GaBSb$_{2}$ (P$\bar{4}$m2); MACE-MPA-0 (machine-learned potential); elastic modulus C$_{44}$ 38.25 GPa; polycrystalline Poisson's ratio ν (Hill average) 0.324; Vickers hardness predicted by an empirical model 3.835 GPa; longitudinal acoustic velocity (polycrystalline average) 4.130 km/s; polycrystalline transverse sound velocity 2.109 km/s; Debye temperature from elastic wave velocities 245.4 K
CO$_{2}$ (P4$_{2}$/mnm), at 2 GPa; r2SCAN+D3(BJ); cell volume per atom 12.2 Å³ per atom; vs observed: CO2 (Pa-3) at ambient pressure: volume = 14.82 Å³/atom (150 K, diffraction)